Sr₂ZnO₂Cl₂ [I4/mmm]
functional: BLYP
enthalpy of formation: -2.48 eV/atom

CaGa₃ [Pm-3m]
functional: HSE06
remark: doubtful: it includes the strain energy of another functional's geometry
enthalpy of formation: -0.26 eV/atom

HgZn₃SSe₃ [Cm]
functional: HSE06
enthalpy of formation: -0.73 eV/atom

BeHg₃S₄ [P-43m]
functional: optB88-vdW
enthalpy of formation: -0.42 eV/atom

Ba₄PCl₅ [Immm]
functional: LDA
remark: doubtful: it includes the strain energy of another functional's geometry
enthalpy of formation: -2.33 eV/atom

Pt₂SiGe₂ [Cm]
functional: BLYP
remark: doubtful: it includes the strain energy of another functional's geometry
enthalpy of formation: -0.14 eV/atom

In₃BPSb₃ [R3m]
functional: SG4
enthalpy of formation: 0.25 eV/atom

Y₂Pt₃PdZn₂ [P3m1]
functional: HSE06
remark: doubtful: it includes the strain energy of another functional's geometry
enthalpy of formation: -1.08 eV/atom

Pb₅Sn₂S₅Se₂ [R3m]
functional: HSE06
enthalpy of formation: -0.52 eV/atom

Sc₄MgAg [P4/mmm]
functional: r²SCAN
enthalpy of formation: -0.08 eV/atom

YPt₄CuGa₂ [P4/mmm]
functional: MS0
remark: doubtful: it includes the strain energy of another functional's geometry
enthalpy of formation: -0.67 eV/atom

Hg₆MgS₂Se₅ [R3m]
functional: LDA
remark: doubtful: it includes the strain energy of another functional's geometry
enthalpy of formation: -0.34 eV/atom

Y₂TiInN [P4/mmm]
functional: PBEsol
enthalpy of formation: -1.01 eV/atom

B7N6As [R3m]
functional: PBEsol
enthalpy of formation: -0.90 eV/atom

CdGaAsO [R3m]
functional: HSE06
enthalpy of formation: -0.78 eV/atom

Ti₂Cu [P2₁/m]
functional: optB86b-vdW
remark: doubtful: it includes the strain energy of another functional's geometry
enthalpy of formation: -0.06 eV/atom
lab value: Ti2Cu (I4/mmm): formation enthalpy -24.6 kJ/mol (calorimetry)